First-principles data

1. hexagonal Na3Sb (P63/mmc), -1% biaxial strain in the (0001) plane: PET-OMat-S (machine-learned potential) volume 29 Å³ per atom; vs experiment: unstrained Na3Sb (P63/mmc): volume 29.48 Å³/atom (diffraction)
2. zircon-type LuVO4 (No. 141), at 3 GPa: PET-OMAD-S (machine-learned potential) volume 12 Å³ per atom; vs experiment: LuVO4 (I41/amd) at ambient pressure: volume 12.80 Å³/atom (298 K, diffraction)